Simulation summary

Calculations on monoclinic ScAg5 in C2/m (-1% biaxial strain in the (010) plane) with HSEsol yield a volume of 17 Å³ per atom.
Calculations on orthorhombic Sr2Mn4Si3Ge in Amm2 (at 4 GPa) with r²SCAN (remark: doubtful: the run may have ended in a false, metastable or unconverged electronic or spin state) yield a volume of 17 Å³ per atom.
Calculations on monoclinic SnIBr2 in C2/m with rev-vdW-DF2 yield a volume of 42 Å³ per atom.
With r2SCAN+D3(BJ), we obtain for 21H-SiC in P3m1 (+3% biaxial strain in the (0001) plane) a volume of 11 Å³ per atom. When unstrained SiC (R3m) is measured, the volume is 10.33 Å³/atom (diffraction).